{"formula": "fluorite-type HgF2", "xc": "PET-OMAD-S (machine-learned potential)", "bulk modulus B0 [GPa]": 105, "measured": "bulk modulus = 94.4 GPa (powder, high-pressure X-ray diffraction)"}
{"formula": "Se1 Sn1", "case": "two-dimensional structure", "xc": "SCAN", "remark": "doubtful: it includes the strain energy of another functional's geometry", "E_form [eV/atom]": -0.31}
{"formula": "rhombohedral Hf4 N5 V1", "sg": "R-3m", "case": "lattice fixed to that of Ti4VN5", "xc": "PBEsol", "near-Fermi-level density of states (DOS, window half-width ≈ 0.2 eV) [states/eV per atom]": 0.324}
{"formula": "monoclinic ordered InP0.5As0.5", "sg": "Pm", "xc": "GFN1-xTB (tight binding)", "θD from elastic constants [K]": 213.5}
{"formula": "orthorhombic Al1 Mo3 Nb3 Pt1", "sg": "Pmm2", "xc": "r2SCAN+rVV10", "computed bandgap energy [eV]": 0.00}
{"formula": "hexagonal RbMgF3", "sg": "P63/mmc", "case": "+1.2% biaxial strain in the (0001) plane", "xc": "PET-OMat-S (machine-learned potential)", "E_strain [meV atom⁻¹]": 1.431, "⟨σ∥⟩ (tension positive) [GPa]": 1.295}
{"formula": "Li2ZrN2", "sg": "P-3m1", "xc": "MACE-MPA-0 (machine-learned potential)", "single-crystal elastic constant C44 [GPa]": 99.59, "Poisson's ratio (Hill)": 0.198, "speed of sound (longitudinal, polycrystalline) [km/s]": 8.262, "shear sound speed (polycrystalline) [km/s]": 5.068, "θD from elastic constants [K]": 763.4}
{"formula": "orthorhombic Ga2 Ni5 P1", "sg": "Pbam", "xc": "PBE", "computed gap between occupied and unoccupied bands at the sampled k-points (may overestimate the band gap, reported as 0 below 0.1 eV) [eV]": 0.00}
{"formula": "Bi2RuFeO6", "sg": "R3", "case": "+2% biaxial strain in the (0001) plane", "xc": "PBEsol", "atomic volume [A^3/atom]": 12.2}
{"formula": "rhombohedral Bi1 S1 Sb1 Te2", "sg": "R3m", "xc": "HSE06", "computed Eg (direct) [eV]": 0.379}
{"formula": "trigonal Pt1 Se1 Te1", "sg": "P3m1", "case": "under 2 GPa", "xc": "rVV10", "near-Fermi-level density of states (DOS, window half-width ≈ 0.2 eV) [states/eV per atom]": 0.351, "average electron speed at the Fermi level [10⁵ m/s]": 5.045}
{"formula": "orthorhombic ordered Hf0.5Ti0.5Ge", "sg": "Pmma", "case": "biaxially strained by +3.6% in the (001) plane", "xc": "MACE-MPA-0 (machine-learned potential)", "remark": "doubtful", "E_strain [meV atom⁻¹]": 30.49, "⟨σ∥⟩ (tension positive) [GPa]": 6.602}